First-principles data

compound & symmetry & case & measured & theory & result \\
\hline
orthorhombic HfGeO$_4$ & Cmmm & - & - & MACE-MPA-0+D3(BJ) (machine-learned potential) & softest optical mode frequency at q = 0 (negative if unstable) 121.2 cm^-1 \\
monoclinic Pd$_2$Pt$_2$GeSi$_3$ & Pm & - & - & PBE & ⟨d⟩ from the Pd site to its 10 NNs 2.707 angstrom \\
monoclinic hafnium platinum sulfide HfPtS$_4$ & P2/m & - & - & PBE+D3(BJ) & minimum distance from Pt to its nearest neighbors 2.419 angstrom; longest Pt bond length in the first coordination shell 2.443 angstrom \\
trigonal mercury zinc telluride HgZnTe$_2$ & P3m1 & cell parameters taken from CdZnTe$_2$ & - & PBE & softest optical mode frequency at q = 0 (negative if unstable) 23.18 cm^-1 \\
tetragonal Al$_2$PSb & P$\bar{4}$m2 & cell parameters taken from Al$_2$AsSb & - & HSE03 & calculated minimum direct energy gap 1.096 eV \\
monoclinic silver aluminum telluride AgAlTe$_2$ & Pm & +1.5% uniaxial deformation along [100] & unstrained AgAlTe2 (I-42d): volume = 29.31 Å³/atom (diffraction) & PET-OMat-S (machine-learned potential) & volume 28.6 Å³ per atom \\
CdI2-type VTe$_2$ & - & - & - & PBE+D3(BJ) & intraband plasma energy for polarisation parallel to the c axis 1.986 eV; ⟨ρλ⟩ (orientational average) 20.96 10⁻¹⁶ Ω m²; in-plane ρ$_0$ × λ (⊥ c) 16.55 10⁻¹⁶ Ω m²; ρλ along the c-axis 44.88 10⁻¹⁶ Ω m² \\
rutile-type MnF$_2$ & - & - & band gap = 9.0 eV (rutile) & HSE03 & calculated band gap E$_g$ 4.58 eV \\